Computed values

Task: estimate the r2SCAN result for TeOF₂ (space group P2₁, monoclinic).
Answer: electronic part of the relative permittivity at the r²SCAN level 3.24

Task: estimate the r2SCAN result for TbNiAl (space group P-62m).
Answer: ρ_calc 7.53 g/cm^3, formation energy ΔE_cp relative to the most competing phases 6 meV per atom and DOS at the Fermi level 0.73 per eV per atom

Q: What does r2SCAN+rVV10 give for CdInPS (space group Pmn2₁, orthorhombic)?
A: The ρ_calc is 4.77 g/cm^3, the formation energy ΔE_cp relative to the most competing phases is 13 meV per atom and the cohesive energy of the solid is 3.20 eV per atom.

Q: What does a search for surface states (r2SCAN) give for Ca₂Cu₂HfS₅ (space group C2/m, monoclinic)?
A: The calculated energy depth to which empty surface states extend into the bandgap is 0.00 eV, the calculated extension of filled surface states into the gap from the valence band edge is 0.00 eV and the calculated total extent of surface states into the band gap is 0.00 eV.

Task: estimate the r2SCAN result for a (110)-oriented surface of TlGa₇Al₂₄N₃₂ (space group Cm, monoclinic).
Answer: surface energy σ 2.22 J/m2

Task: estimate the r2SCAN+rVV10 result for TiTa6W5 (space group Immm).
Answer: net magnetic moment μ 0.00 μ_B/atom

Q: What does r2SCAN give for Sr4Ni3O9 (space group P321)?
A: The ρ_calc is 5.57 g/cm^3, the formation energy ΔE_cp relative to the most competing phases is 2 meV per atom and the cohesive energy of the solid is 5.05 eV per atom.

Task: estimate the PBEsol result for a (101̄0)-oriented surface of hexagonal Ni₃Sn (NM calculation).
Answer: surface energy σ 1.59 J/m2

Q: What does r2SCAN+U give for CaCo₇B₁₆O₃₂ (space group C2, monoclinic)?
A: The formation energy is -2.34 eV per atom.

Task: estimate the r2SCAN+U result for pyrophanite (MnTiO3) (space group R-3).
Answer: shear modulus of elasticity 69 GPa and Young modulus 183 GPa

Q: What does RPBE against the same structure relaxed again give for B2 AuZn (space group Pm-3m) (compare: structure)?
A: The RPBE energy relative to the lower-energy structure reported for its trial is 7 meV per atom.

Task: estimate the PBEsol result for the (001) surface of U5O4S5 (space group I4/mmm).
Answer: work function φ 4.77 eV

Task: estimate the r2SCAN+rVV10 result for Hf₃GeO₈ (space group I4̄2m, tetragonal).
Answer: relative area of the {001} form in the equilibrium morphology 12 %

Task: estimate the r2SCAN+rVV10 result for In₂GeTe (space group I4̄2d, tetragonal).
Answer: net magnetic moment μ 0.00 μ_B/atom

Q: What does r2SCAN+rVV10 give for Rb₆OBr₄ (space group R3̄c, rhombohedral)?
A: The K_0 is 15 GPa.

Q: What does r2SCAN give for Ti₆Al₂O (space group Fm3̄m, cubic)?
A: The cell volume per atom is 15.0 A^3/atom.

Task: estimate the r2SCAN result for a (101)-oriented surface of Na₂CdSnS₄ (space group I4̄, tetragonal) (remark: may be polar).
Answer: surface energy σ 0.41 J/m2

Q: What does r2SCAN give for Mg2Rh5SiB2 (space group P4/mbm)?
A: The shear modulus of elasticity is 107 GPa and the Young modulus is 276 GPa.

Task: estimate the r2SCAN result for a (001)-oriented surface of BaLaO (space group P4/nmm, tetragonal).
Answer: surface energy σ 0.45 J/m2

Q: What does the study of a molecule's splitting in DFT (r2SCAN, on a path from the gas that only a learned potential relaxed) give for the (111) surface of CeNiC2 (space group Amm2) (remark: on the CeNi side of (111))?
A: The r2SCAN H₂(g) dissociative chemisorption barrier is 0 eV.

Task: estimate the r2SCAN result for the (110) surface of Fe5Co (space group Cmmm).
Answer: surface energy σ 2.67 J/m2

Q: What does r2SCAN give for MnZr3(P2O7)4 (space group P1)?
A: The shear modulus of elasticity is 44 GPa and the Young modulus is 97 GPa.

Task: estimate the r2SCAN result for CaCu₂O₄ (space group I4₁/a, tetragonal).
Answer: ρ_calc 5.02 g/cm^3, formation energy ΔE_cp relative to the most competing phases -76 meV per atom and cohesive energy of the solid 4.54 eV per atom

Q: What does r2SCAN+rVV10 give for LiEr₃In₄ (space group P4/mmm, tetragonal)?
A: The cell volume per atom is 23.3 A^3/atom.

Q: What does HSEsol give for KGe₂₆Te₂₇ (space group Fm3̄m, cubic) (NM calculation)?
A: The formation energy is -0.07 eV per atom.

Q: What does HSE06 give for InNbO3 (space group R-3)?
A: The calculated energy gap is 1.53 eV.

Task: estimate the r2SCAN+rVV10 result for rock-salt EuTe (space group Fm-3m).
Answer: shear modulus of elasticity 27 GPa and Young modulus 65 GPa

Q: What does HSE06 give for CsNdCuTe3 (space group Cmcm) (remark: 4f levels left out)?
A: The calculated energy gap is 0.00 eV.

Task: estimate the HSE06 result for ordered ZnTe₀.₁₂₅Se₀.₈₇₅ (space group F4̄3m, cubic).
Answer: cell volume per atom 23.9 A^3/atom

In experiments on Li2Fe(SO4)2 (P21/c), the ordered moment is 3.23 μB (for Fe, 1.85 K, neutron powder diffraction).
Task: estimate the r2SCAN+U result for Li2Fe(SO4)2 (space group P21/c).
Answer: largest atomic magnetic moment 3.52 μ_B, spontaneous magnetization 0.00 T and energy change from FM to the most stable non-FM ordering -3 meV per magnetic atom

Q: What does r2SCAN give for the (110) surface of CuHg2AlTe4 (space group Pmn21)?
A: The surface energy σ is 0.15 J/m2.

Task: estimate the r2SCAN+rVV10 result for ScSn₆Te₈ (space group R3̄, rhombohedral).
Answer: cell volume per atom 34.3 A^3/atom